Compound, Space group, System, Theory, Remark, Result, experimental value
PaPt8, I4/mmm, -, r2SCAN, -, modulus of elasticity in shear 54 GPa; modulus of elasticity 151 GPa, -
Pt4Si, R-3m, -, r2SCAN, -, net magnetization 0.00 μB/atom, -
CuAl2PN4, Pmn2_1, (110) surface plane, r2SCAN, -, surface formation energy 1.81 J/m², -
AlAs2O6, P6_3, -, DD-RSH-CAM with spin-orbit coupling, -, computed electronic band gap 6.86 eV, -
Ca4Hf3Ta2N10, C2/m, compare: mixture, PBEsol, -, V_0 (PBEsol) 12.92 A^3/atom; PBEsol formation enthalpy ΔH_f at 0 K -1.521 eV per atom, -
MgZr2N3, I4/mmm, -, r2SCAN, -, bulk modulus B_0 232 GPa, -
Rh2Pd5Au6Hg2Cd12, C2/m, -, r2SCAN, -, net magnetization 0.00 μB/atom, -
NaCdIn3(P2S6)3, R3, -, r2SCAN+rVV10, -, bulk modulus B_0 25 GPa, -
Li2PaI6, P-31c, -, r2SCAN+rVV10, -, atomic volume 36.3 A^3/atom, -
Ta2Ga3As, Amm2, (100) surface, r2SCAN, -, surface formation energy 1.55 J/m², -
Cs2MgBr2Cl2, I4/mmm, -, r2SCAN+rVV10, -, atomic volume 34.0 A^3/atom, -
MgRuB2, Pnma, -, r2SCAN, -, atomic volume 10.9 A^3/atom, -
GaAlO3, P2_1/m, "(100) surface plane, slab: large", r2SCAN, -, F adsorption energy with the functional used in this calculation 2.51 eV, -
KAg23Ni7InF48, P-1, -, r2SCAN+U, -, bulk modulus B_0 67 GPa, -
La4Ga2O, I4/mmm, -, r2SCAN+rVV10, -, ρ_calc 6.15 g/cm³; decomposition energy (negative if stable) 77 meV/atom; energy of cohesion 4.93 eV per atom; electronic density of states at the Fermi level N(E_F) 0.63 per eV per atom, -
ordered ZnSn0.5Ge0.5N2, Pmn2_1, -, HSE06, -, computed electronic band gap 1.97 eV, -
Ag2As2O7, Fd-3m, -, r2SCAN, -, atomic volume 10.4 A^3/atom, -
SmBe2Si2, I4/mmm, -, r2SCAN, -, bulk modulus B_0 100 GPa, -
LuScC, R-3m, -, r2SCAN, -, computed electronic band gap 0.00 eV, -
CsCl-type LuPd, Pm-3m, (221) surface plane, r2SCAN+rVV10, -, workfunction 3.41 eV, -
TcTe7S4O27F, P1, compare: mixture, PBEsol against the same mixture relaxed again, -, PBEsol energy relative to the mixture of competing phases 65 meV/atom, -
Sr3Y8CuF32, P1, -, r2SCAN0, -, computed electronic band gap 6.66 eV, -
TlSe2, I4/mcm, -, r2SCAN+rVV10, with most of the surface rearranged, mean specific surface energy of the Wulff polyhedron 0.29 J/m²; Wulff shape flatness 1; elongation ratio of the Wulff shape 1.09; sphericity (Wulff construction) 0.92; formation energy of a 5-nanometer particle -0.144 eV per atom, -
Ba2SnB6O6S6, R-3, -, G0W0 from r2SCAN, -, computed electronic energy gap E_g in the G0W0 approximation 4.25 eV, -
2H-molybdenum disulfide, -, -, rev-vdW-DF2, -, atomic volume 17.9 A^3/atom, volume 17.86 Å³/atom (diffraction)
Li2ZnF4, Fd-3m, (210) surface plane, r2SCAN, -, surface formation energy 0.67 J/m², -
BiCu2SbS4, Pm, -, r2SCAN+D4, -, E_form -0.29 eV per atom, -
ordered BeSn0.5Si0.5As2, I-4, -, r2SCAN, -, ε_elec from r2SCAN 10.60, -
Na2ScInSe4, P2/m, -, DD-RSH-CAM with spin-orbit coupling, -, "computed DD-RSH-CAM direct–fundamental gap difference E_g,dir − E_g 0.26 eV", -
Cu16Zn8Si7PoTe32, P-42m, -, HSEsol, -, computed electronic band gap 1.04 eV, -
ordered Ga0.75Al1.25O3, C2/m, -, HSE06, -, ρ_calc 4.64 g/cm³; decomposition energy (negative if stable) 15 meV/atom, -
YPt8, I4/mmm, -, r2SCAN, -, atomic volume 16.1 A^3/atom, -